Simulation summary

monoclinic Zn4AsPN6 [No. 8] by DFT-PBEsol => lowest optical phonon at the zone centre (negative if imaginary) 123.7 cm⁻¹
NaLi2LaBi2 [P-3m1] by sX-LDA (remark: doubtful: the gap is so narrow that the bands may be crossed or inverted) => calculated band gap 0.1 eV
LuNi2Si2 [I4/mmm] by HSE03+SOC => density of states within about 0.2 eV of the Fermi level 0.435 states/eV per atom
GeSe2 [I-42d] by DFT-PBEsol => static permittivity 12
tetragonal ScZn2NiB [No. 123] by DFT-PBEsol => energy of formation -0.1 eV per atom
hexagonal lead monotelluride [No. 194], -1.6% uniaxial strain along [11-20] by GFN1-xTB (tight binding) (remark: without LO-TO splitting) => top optical phonon 163 cm⁻¹ [experiment: unstrained PbTe (Fm-3m): highest zone-centre phonon = 31.69 cm⁻¹ (300 K, zone-centre TO phonon)]
rhombohedral KInCl3 [No. 146] by DFT-r2SCAN => static permittivity 10
monoclinic ZrWS4 [No. 8] by GFN1-xTB (tight binding) (remark: doubtful: it relaxed to a cell whose proportions differ from the given one's by over 8%) => volume 19 Å³ per atom
tetragonal ordered ZrIn0.5Al0.5 [No. 123], -1% biaxial strain in the (100) plane by TASK => density of states within about 0.2 eV of the Fermi level 0.576 states/eV per atom, mean Fermi velocity 4.593 10⁵ m/s
tetragonal MnNi2Ga [No. 123], on the lattice of MnIr2Ga by r2SCAN-L => net moment 1.2 μB per atom [experiment: unstrained MnNi2Ga (Fm-3m): saturation moment per atom = 1.05 μB]
rhombohedral LiAlPb2O6 [No. 146] by AM05 => energy of formation -1.5 eV per atom
tetragonal Zr2Co [No. 140] by PET-OMat-S (machine-learned potential) => volume 19 Å³ per atom [experiment: volume = 18.62 Å³/atom (diffraction)]
monoclinic In5GaAs2P2Sb2 [No. 5] by HISS => calculated band gap 0.9 eV
trigonal InAl5As4Sb2 [No. 156] by DFT-PBEsol => volume 26 Å³ per atom
cubic mercury(II) telluride [No. 216], +1% uniaxial strain along [111] by DFT-r2SCAN => lattice constant a 6.588 Å, density 7.623 g/cm³, mean distance to the nearest neighbour 2.852 Å, shortest distance from Hg to its first shell of neighbours 2.852 Å, longest distance from Hg to its first shell of neighbours 2.856 Å, mean transverse strain -0.290 % [experiment: unstrained HgTe (sphalerite, F-43m): a = 6.429 Å (298 K), density = 8.0855 g/cm³ (298 K, X-ray density)]
cubic CuZn3Te4 [No. 215], -1% biaxial strain in the (110) plane by MACE-MPA-0 (machine-learned potential) => energy relative to the unstrained cell 1.250 meV/atom, mean in-plane stress, positive in tension -0.679 GPa
ScVB4 [Immm] by SevenNet-l3i5 (machine-learned potential) => volume 9 Å³ per atom
trigonal SrPtSO6 [No. 149] by BEEF-vdW => volume 13 Å³ per atom
monoclinic CaLaZnTaO6 [No. 8] by DFT-r2SCAN (remark: doubtful) => mean electron mass 2.47 electron masses
rhombohedral Ga2NAs [No. 160] by DFT-HSE06 => density of states within about 0.2 eV of the Fermi level 0.080 states/eV per atom
VTa4NbC6 [P3m1] by PET-MAD-S 1.6 (machine-learned potential) => elastic constant C44 198.5 GPa, Poisson's ratio (Hill average) 0.248, longitudinal speed of sound in a polycrystal 6.037 km/s, transverse speed of sound in a polycrystal 3.493 km/s, elastic Debye temperature 522.5 K
orthorhombic K2Mg3SiP4 [No. 21] by DFT-r2SCAN => mean electron mass 0.49 electron masses
MgScAuCu [F-43m] by vdW-DF => density of states within about 0.2 eV of the Fermi level 0.649 states/eV per atom, mean Fermi velocity 5.374 10⁵ m/s
Sc2IrAg [P4/mmm] by MACE-MPA-0 (machine-learned potential) => bulk modulus 105 GPa